crystal; symmetry; method; volume [Å³ per atom]; lab value
trigonal ordered ZnSe0.5Te0.5; P3m1; r2SCAN meta-GGA; 26; -
monoclinic Mg2Zn4S3Te3; Cm; vdW-DF-C09; 25; -
ThFePb; P-62m; r2SCAN meta-GGA; 23; -
ScAgGe; P-62m; DFT (PBEsol); 18; -
tetragonal Pb4SnSe5; I4/mmm; DFT (PBEsol); 28; -
tetragonal Zn2GeS4; I-42m; DFT (PBE); 22; -
InGa3Te4; I-42m; DFT (PBE); 30; -
cubic ZrCu2Cd; Fm-3m; SevenNet-0 (machine-learned potential); 16; -
spinel magnesium gallate; Fd-3m; GFN1-xTB (tight binding); 11; -
monoclinic CdCoCl4; C2/m; rev-vdW-DF2; 22; -
AlN; F-43m; PW91; 11; AlN (P63mc): volume 10.43 Å³/atom (diffraction)
HfZrBr8; P2; PET-MAD-S 1.6+D3(BJ) (machine-learned potential); 32; -
SiGe5N8; R-3m; MACE-MPA-0 (machine-learned potential); 10; -
monoclinic In2Ga4PSb3As2; Pm; SevenNet-l3i5 (machine-learned potential); 28; -
EuSrO2; P4/mmm; DFT (PBE); 17; -
cubic PbF2 (lead(II) fluoride); Fm-3m; DFT (PBE); 18; volume 17.38 Å³/atom (diffraction)